Computed values

When Ta2V4C3 (space group P3m1) is calculated with r2SCAN-L, the electronic DOS in a window of about ±0.2 eV centered on the Fermi energy is 0.378 states/eV per atom.

We ran LDA on PtS (space group P42/mmc) (at 9 GPa) and found that its average volume per atom is 16.9 A^3/atom. Experimentally, PtS (P42/mmc) at ambient pressure has a volume of 18.36 Å³/atom (diffraction).

When Mg4BeCdTe6 (space group Cm) is calculated with PET-OMat-S (machine-learned potential), the compression modulus is 37 GPa.

When Sr2ScTaO6 (space group I4/m) is calculated with HISS+SOC, the calculated smallest valence-to-conduction band gap at the same k-point is 5.839 eV.